DFT results

## Ti₂BiNaO₆ [No. 99], 2 GPa
DFT-LDA results
lattice parameter along the a axis: 5.373 Å
unit-cell parameter c: 3.979 Å
theoretical density: 6.125 g/cm3
average nearest-neighbor distance: 1.953 Å
minimum first-shell distance around O: 1.770 Å
longest O–neighbour distance in the first coordination sphere: 1.927 Å
experiment: Na0.5Bi0.5TiO3 (alloy, rhombohedral perovskite, R3c) at ambient pressure: density = 6.01 g/cm³ (ceramic, X-ray density, powder XRD Rietveld)

## Ba3SrSi8 [Cmmm], -0.8% biaxial strain in the (001) plane
DFT (PBEsol) results
lattice parameter along the a axis: 8.261 Å
b-axis length: 9.735 Å
unit-cell parameter c: 7.066 Å
theoretical density: 4.233 g/cm3
average nearest-neighbor distance: 2.702 Å
minimum first-shell distance around Sr: 3.348 Å

## CoNa₂GeO₄ [No. 31]
DFT (PBEsol) results
lattice parameter along the a axis: 6.364 Å
b-axis length: 6.209 Å
unit-cell parameter c: 5.354 Å
theoretical density: 3.792 g/cm3
average nearest-neighbor distance: 1.911 Å
minimum first-shell distance around Ge: 1.763 Å

## MoNbS₂Se₂ [No. 187], 6 GPa
PBE+D3(BJ) results
lattice parameter along the a axis: 3.215 Å
unit-cell parameter c: 11.76 Å
theoretical density: 6.483 g/cm3
average nearest-neighbor distance: 2.475 Å
⟨d⟩ from the Mo site to its 6 NNs: 2.404 Å

## Sn₂NiCu₂Ag₃ [No. 6]
DFT (PBEsol) results
lattice parameter along the a axis: 4.941 Å
b-axis length: 4.474 Å
unit-cell parameter c: 5.724 Å
theoretical density: 9.802 g/cm3
average nearest-neighbor distance: 2.696 Å
lattice angle β of the conventional cell: 90.39 °

## Ce2Ru3Pt3B4 [P6/mmm], -0.75% uniaxial strain along [0001]
DFT (PBEsol) results
lattice parameter along the a axis: 5.672 Å
unit-cell parameter c: 5.777 Å
theoretical density: 12.50 g/cm3
average nearest-neighbor distance: 2.260 Å
minimum first-shell distance around Ce: 2.702 Å
longest Ce–neighbour distance in the first coordination sphere: 2.702 Å

## Cd5ZnTe6 [P3m1]
DFT-LDA results
lattice parameter along the a axis: 4.479 Å
unit-cell parameter c: 22.18 Å
theoretical density: 6.003 g/cm3
average nearest-neighbor distance: 2.736 Å
minimum first-shell distance around Zn: 2.616 Å
longest Zn–neighbour distance in the first coordination sphere: 2.692 Å

## Nb₃Ru₂N₅ [No. 166]
DFT (PBE) results
lattice parameter along the a axis: 3.202 Å
unit-cell parameter c: 35.29 Å
theoretical density: 8.761 g/cm3
average nearest-neighbor distance: 2.153 Å

## scotlandite (PbSO₃), [001] axis strained uniaxially by -2%
DFT (PBEsol) results
lattice parameter along the a axis: 4.487 Å
b-axis length: 5.335 Å
unit-cell parameter c: 6.177 Å
theoretical density: 6.675 g/cm3
average nearest-neighbor distance: 1.749 Å
minimum first-shell distance around S: 1.538 Å
experiment: PbSO3 (P21/m): a = 4.542, b = 5.333, c = 6.413 Å (single crystal, X-ray diffraction, on the paper's own axes); unstrained PbSO3 (scotlandite, P21/m): density = 6.37 g/cm³ (measured specific gravity)

## Hf₂Si₃C₅ [No. 160], biaxially strained by +1% in the (0001) plane
DFT (PBE) results
lattice parameter along the a axis: 3.312 Å
unit-cell parameter c: 40.70 Å
theoretical density: 6.458 g/cm3
average nearest-neighbor distance: 1.954 Å
minimum first-shell distance around C: 1.857 Å
longest C–neighbour distance in the first coordination sphere: 2.104 Å

## VHf₂Se₃Te₃ [No. 156]
PBE+D3(BJ) results
lattice parameter along the a axis: 3.696 Å
unit-cell parameter c: 18.86 Å
theoretical density: 7.648 g/cm3
average nearest-neighbor distance: 2.676 Å

## calcite-type InBO₃
DFT (PBE) results
lattice parameter along the a axis: 4.891 Å
unit-cell parameter c: 15.75 Å
theoretical density: 5.302 g/cm3
average nearest-neighbor distance: 1.548 Å
experiment: a = 4.818, c = 15.429 Å (X-ray diffraction at ambient conditions)

## Ti₃NbC₄ [No. 166], biaxially strained by +1% in the (0001) plane
DFT-LDA results
lattice parameter along the a axis: 3.083 Å
unit-cell parameter c: 29.60 Å
theoretical density: 5.818 g/cm3
average nearest-neighbor distance: 2.158 Å
minimum first-shell distance around Ti: 2.146 Å
longest Ti–neighbour distance in the first coordination sphere: 2.168 Å

## cubic LaFeO3 [Pm-3m], at 2 GPa
DFT (PBE) results
lattice parameter along the a axis: 3.851 Å
theoretical density: 7.057 g/cm3
average nearest-neighbor distance: 2.085 Å
⟨d⟩ from the Fe site to its 6 NNs: 1.926 Å
experiment: LaFeO3 (orthorhombic perovskite, Pbnm setting, Pnma) at ambient pressure: density = 6.656 g/cm³ (X-ray density)

## PdAgCo₂ [No. 10], spin polarization neglected
DFT (PBEsol) results
lattice parameter along the a axis: 4.512 Å
b-axis length: 2.635 Å
unit-cell parameter c: 4.600 Å
theoretical density: 10.73 g/cm3
average nearest-neighbor distance: 2.612 Å

## BiAlPd₄Y₄ [No. 83]
DFT (PBE) results
lattice parameter along the a axis: 7.592 Å
unit-cell parameter c: 3.877 Å
theoretical density: 7.559 g/cm3
average nearest-neighbor distance: 2.849 Å

## Zn₅MgO₆ [No. 156], biaxially strained by -1% in the (0001) plane
DFT (PBEsol) results
lattice parameter along the a axis: 3.214 Å
unit-cell parameter c: 15.75 Å
theoretical density: 5.270 g/cm3
average nearest-neighbor distance: 1.966 Å
minimum first-shell distance around Mg: 1.952 Å
longest Mg–neighbour distance in the first coordination sphere: 1.977 Å

## CrTiC₂ [No. 166], biaxially strained by +0.8% in the (112̄0) plane
DFT (PBEsol) results
lattice parameter along the a axis: 2.943 Å
unit-cell parameter c: 14.54 Å
theoretical density: 5.694 g/cm3
average nearest-neighbor distance: 2.060 Å
minimum first-shell distance around C: 2.041 Å
longest C–neighbour distance in the first coordination sphere: 2.129 Å

## NbV₂TiO₈ [No. 12], biaxially strained by +2.4% in the (010) plane
DFT (PBE) results
lattice parameter along the a axis: 9.572 Å
b-axis length: 5.846 Å
unit-cell parameter c: 4.786 Å
theoretical density: 4.596 g/cm3
average nearest-neighbor distance: 1.963 Å
minimum first-shell distance around O: 1.953 Å

## Hf3TiV8 [R3m]
DFT (PBE) results
lattice parameter along the a axis: 5.167 Å
unit-cell parameter c: 24.92 Å

## CuFeHf2O6 [R3]
DFT (PBE) results
lattice parameter along the a axis: 5.390 Å
unit-cell parameter c: 14.27 Å
theoretical density: 7.945 g/cm3
average nearest-neighbor distance: 2.040 Å

## SnCa₂GeF₈ [No. 99], 4 GPa
r²SCAN+rVV10 results
lattice parameter along the a axis: 4.063 Å
unit-cell parameter c: 9.235 Å
theoretical density: 4.612 g/cm3
average nearest-neighbor distance: 2.137 Å
minimum first-shell distance around Sn: 2.103 Å
longest Sn–neighbour distance in the first coordination sphere: 2.183 Å

## Nb₇HfC₂N₆ [No. 25], 5 GPa
DFT (PBE) results
lattice parameter along the a axis: 4.402 Å
b-axis length: 4.407 Å
unit-cell parameter c: 8.960 Å
theoretical density: 8.950 g/cm3
average nearest-neighbor distance: 2.201 Å
minimum first-shell distance around Hf: 2.202 Å

## AgK₅S₃ [No. 189], biaxially strained by +3% in the (0001) plane
DFT (PBEsol) results
lattice parameter along the a axis: 8.716 Å
unit-cell parameter c: 4.650 Å
theoretical density: 2.169 g/cm3
average nearest-neighbor distance: 2.890 Å
minimum first-shell distance around K: 3.124 Å
longest K–neighbour distance in the first coordination sphere: 3.338 Å